r2SCAN+D3(BJ) gives C6H11F6N2P [P21/c, no. 14] (remark: doubtful: two programs disagree under rVV10) a mean atomic volume of 9.3 Å3/atom. As measured, it has a volume of 9.88 Å³/atom (173 K, diffraction). SevenNet-0 (machine-learned potential) predicts that V2Cr3 [I4/mmm] has a heat of formation of -0.13 eV atom⁻¹. HSE06 predicts that ScCrO4 [I41/amd] (spins ferromagnetic) has a magnetic moment per atom of 0.17 μ_B/atom. vdW-DF2 predicts that pyrochlore V2Lu2O7 [Fd-3m, no. 227] (at 2 GPa) has a magnetic moment per atom of 0.18 μ_B/atom. Experimentally, V2Lu2O7 (Fd-3m) has a net moment of 0.176 μB/atom (at 5 K, by magnetisation measurements, on a polycrystal). PBEsol+U+SOC predicts that YOH [F-43m, no. 216] (on the lattice of LaOH) has a calculated VBM–CBM gap of 3.21 eV. When YOH (fcc) is measured, the optical gap is 3.6 eV (film, direct allowed transitions, approximate value). LDA+SOC predicts that Kr [Fm-3m, no. 225] (at 8 GPa) has a me* of 0.33 mₑ. In the lab, Kr (solid, Fm-3m) at ambient pressure shows an electron mass of 0.5 m_e (from Wannier series of methyl iodide impurity, impurity absorption spectra). rVV10 predicts that C10H24P2O4 [C2/m, no. 12] (-1% uniaxial strain along [001]) has an E_strain of -0.045 meV/atom and a uniaxial stress (+ tensile, − compressive) of 0.063 GPa. r²SCAN predicts that Mo2WV2 [R-3m, no. 166] has a density of states within about 0.2 eV of the Fermi energy of 0.552 states/eV per atom. CHGNet 0.3.0 (machine-learned potential) gives hcp Mn [P63/mmc] (at 10 GPa, started as hcp) a mean atomic volume of 10.2 Å3/atom. In the lab, Mn (I-43m) at ambient pressure shows a volume of 12.20 Å³/atom (diffraction). HSE06 gives Al6Cu2AgNi [P3m1, no. 156] a heat of formation of -0.25 eV atom⁻¹. AM05 predicts that MoCs3O3H3 [R3, no. 146] (remark: doubtful: it includes the strain energy of another functional's geometry) has a heat of formation of -1.30 eV atom⁻¹. vdW-DF-cx predicts that Au5Mo [P-62m, no. 189] has a magnetic moment per atom of 0.15 μ_B/atom. HSE06 predicts that HfCaK2Se4 [P2/m, no. 10] has a calculated min. direct gap of 1.751 eV. HSE06 predicts that LuYH2O2S2 [Pm, no. 6] (+2.4% biaxial strain in the (001) plane) has a strong-absorption onset (α = 10 μm⁻¹) of 4.726 eV, a reflectance at 589 nm of 13.63 %, a refractive index n (λ = 589 nm) of 2.171, a 589 nm extinction coefficient of 0.000 and a 193 nm extinction coefficient of 1.565. MS2 gives Cu2Ta [I4/mmm, no. 139] a mean atomic volume of 13.3 Å3/atom. BEEF-vdW gives MnAcTeO6 [P-31m, no. 162] (remark: not the ground state) a heat of formation of -1.93 eV atom⁻¹. GLLB-SC gives BePb3S4 [I-42m] a me* of 0.94 mₑ. MS-B86bl gives OsMn7 [I4/mmm, no. 139] a magnetic moment per atom of 0.17 μ_B/atom. OFR2 predicts that PtRhScMg [F-43m, no. 216] has a calculated VBM–CBM gap of 0.00 eV. PBEsol predicts that Lu2SSe2 [Immm, no. 71] has a calculated VBM–CBM gap of 0.68 eV. vdW-DF-C09 predicts that Mo5WN3 [P3m1, no. 156] (+3% biaxial strain in the (0001) plane) has a density of states within about 0.2 eV of the Fermi energy of 0.634 states/eV per atom. OFR2 gives WTiS2Se2 [P-3m1, no. 164] (+1% biaxial strain in the (0001) plane) a density of states within about 0.4 eV of the Fermi energy of 0.272 states/eV per atom. HSE06 predicts that NiBaO2 [P3121, no. 152] (spins up-up-down) has a magnetic moment per atom of 0.17 μ_B/atom. r²SCAN gives PtZn2O4 [Cmmm, no. 65] a mean atomic volume of 11.4 Å3/atom.